First-principles data

Crystal, Symmetry, System, Method, Remark, Volume [Å3/atom], measured
rhombohedral BaIrBr₆, "R3̄m, No. 166", -, hybrid DFT (HSE06), -, 31.2, -
monoclinic Mo₂Ru₂CN, "Pm, No. 6", -, vdW-DF2, -, 12.8, -
orthorhombic Al₃Ni₂, "Cmmm, No. 65", -, EAM (force field), doubtful: it relaxed to a cell whose proportions differ from the given one's by over 8%, 15.0, -
tetragonal Pt₂Fe₅Pd, "I4/mmm, No. 139", -, DFT (PBEsol), -, 12.9, -
rhombohedral Y₂InSe, "R3̄m, No. 166", -, MS-PBEl, -, 26.8, -
tetragonal Ba₂MgS₂Cl₂, "I4/mmm, No. 139", -, DFT (r2SCAN), -, 27.8, -
orthorhombic In₄AlP₄As, "Imm2, No. 44", "(010) biaxial strain, ε = -1.5%", PET-OMAD-S (machine-learned potential), -, 24.4, -
monoclinic La₆Te₄SO, "C2/m, No. 12", -, DFT (r2SCAN), -, 29.5, -
tetragonal MgZr₂Au₃, "P4/mmm, No. 123", -, DFT (PBEsol), -, 18.4, -
YCr2Ga2C, P4/mmm, -, PET-OMat-S (machine-learned potential), -, 14.6, -
rhombohedral Hf₂NiAl₃, "R3̄m, No. 166", -, hybrid DFT (HSE06), -, 16.2, -
orthorhombic SnSiGe₂, "Pmn2₁, No. 31", -, DFT (PBEsol), -, 24.8, -
orthorhombic TiSi₃C₄, "Pmm2, No. 25", "(001) biaxial strain, ε = -0.5%", r2SCAN+D3(BJ)-ATM, -, 10.9, -
rhombohedral In₃GaS₃Se₃, "R3, No. 146", "(0001) biaxial strain, ε = -2%", DFT (r2SCAN), -, 22.4, -
Cd2SeTe, Pmmn, -, DFT (PBEsol), -, 24.6, -
orthorhombic Cd₂Hg₂SeTe₃, "Pmm2, No. 25", -, N12, -, 33.5, -
monoclinic Mg₆Ga₃Si₂Ge, "C2, No. 5", "(001) biaxial strain, ε = -1.6%", HISS, -, 19.0, -
1T-VSe₂, -, "(0001) biaxial strain, ε = +1.6%", rVV10, -, 21.1, -
BaCaMo4O8, Amm2, -, PET-OMat-S (machine-learned potential), doubtful: it relaxed to a cell whose proportions differ from the given one's by over 8%, 13.5, -
tetragonal MoCuAl₂, "P4/mmm, No. 123", -, DFT (PBEsol), -, 13.8, -
tetragonal Hf₂Ir₂BiSb, "P4̄m2, No. 115", -, r2SCANh, -, 21.2, -
trigonal PtPbBiO₆, "P312, No. 149", "(0001) biaxial strain, ε = +2.4%", hybrid DFT (HSE06), -, 13.9, -
MgSc2HfO6, R3, -, DFT (PBEsol), -, 11.5, -
monoclinic MgCdHgS₃, "Cm, No. 8", -, DFT (r2SCAN), -, 24.6, -
tetragonal KAgAl₂S₄, "I4̄2m, No. 121", -, DFT (LDA), -, 22.2, -
tetragonal RbInTe₂, "I4/mcm, No. 140", -, PET-OMat-S (machine-learned potential), -, 38.9, -
rhombohedral MgCd₂ZnSe₄, "R3m, No. 160", -, MACE-MPA-0 (machine-learned potential), -, 27.8, -
monoclinic CuCd₂InSe₄, "Cm, No. 8", -, r2SCAN+rVV10, -, 26.2, -
Ba2CuNiGe6, Amm2, -, hybrid DFT (HSE06), -, 20.7, -
cubic Ta₂WIr, "Fm3̄m, No. 225", -, M06-SX, -, 16.5, -
K2PtS2, Cmc21, at 2 GPa, vdW-DF3-opt1, -, 22.9, K2PtS2 (Immm) at ambient pressure: volume = 23.82 Å³/atom (diffraction)
orthorhombic InAl₂PAs₂, "Imm2, No. 44", under 4 GPa, MACE-MPA-0 (machine-learned potential), -, 23.1, -